Computed values

DFT (PBE) run on rock-salt InN finished: longitudinal sound velocity vl (polycrystalline) = 5.909 km/s, vt (polycrystal) = 3.408 km/s, elastic Debye temperature θD = 478.5 K [lab value: InN (P63mc): Debye temperature 660 K (298 K)]
MACE-MPA-0 (machine-learned potential) run on SrB6 (space group Pm-3m), on the lattice of LaB6 finished: longitudinal sound velocity vl (polycrystalline) = 9.011 km/s, vt (polycrystal) = 5.103 km/s, elastic Debye temperature θD = 773.9 K [lab value: unstrained SrB6 (Pm-3m): Debye temperature 889 K]
EAM (force field) run on L12 PdCo3 finished: longitudinal sound velocity vl (polycrystalline) = 5.134 km/s, vt (polycrystal) = 2.474 km/s, elastic Debye temperature θD = 359.0 K
MACE-MPA-0 (machine-learned potential) run on rock-salt ScS (space group Fm-3m) finished: longitudinal sound velocity vl (polycrystalline) = 7.199 km/s, vt (polycrystal) = 4.139 km/s, elastic Debye temperature θD = 525.9 K
MACE-MPA-0 (machine-learned potential) run on CdS (space group R-3m), fixed MnS cell finished: longitudinal sound velocity vl (polycrystalline) = 5.906 km/s, vt (polycrystal) = 2.582 km/s, elastic Debye temperature θD = 339.2 K [lab value: unstrained CdS (P63mc): longitudinal speed of sound 4.25 km/s (single crystal, low temperature, resonant Brillouin scattering), transverse speed of sound 1.8 km/s (300 K), Debye temperature 219 K]
MEAM (force field) run on face-centered cubic Cu finished: longitudinal sound velocity vl (polycrystalline) = 4.856 km/s, vt (polycrystal) = 2.399 km/s, elastic Debye temperature θD = 352.3 K [lab value: longitudinal speed of sound 4.76 km/s (polycrystal, 295 K), transverse speed of sound 2260 m/s, or 2.26 km/s (mean value), Debye temperature 340 K (fcc)]
rigid-ion Morse (force field) run on cubic SrTiO3 (space group Pm-3m), at 4.5 gigapascals finished: longitudinal sound velocity vl (polycrystalline) = 7.979 km/s, vt (polycrystal) = 4.494 km/s, elastic Debye temperature θD = 654.3 K [lab value: SrTiO3 (perovskite structure, Pm-3m) at ambient pressure: longitudinal speed of sound 8.03 km/s (polycrystal); SrTiO3 (perovskite, Pm-3m): transverse speed of sound 4.77 km/s (isotropic aggregate value); SrTiO3 (perovskite, cubic, Pm-3m) at ambient pressure: Debye temperature 689.6 K (298 K, from elastic constants, Hill average of single-crystal constants, ultrasonic pulse)]
PET-OMat-S (machine-learned potential) run on C15 RbBi2 finished: longitudinal sound velocity vl (polycrystalline) = 2.571 km/s, vt (polycrystal) = 1.345 km/s, elastic Debye temperature θD = 133.2 K [lab value: Debye temperature 127 K (single crystal, calorimetric, low-temperature specific heat)]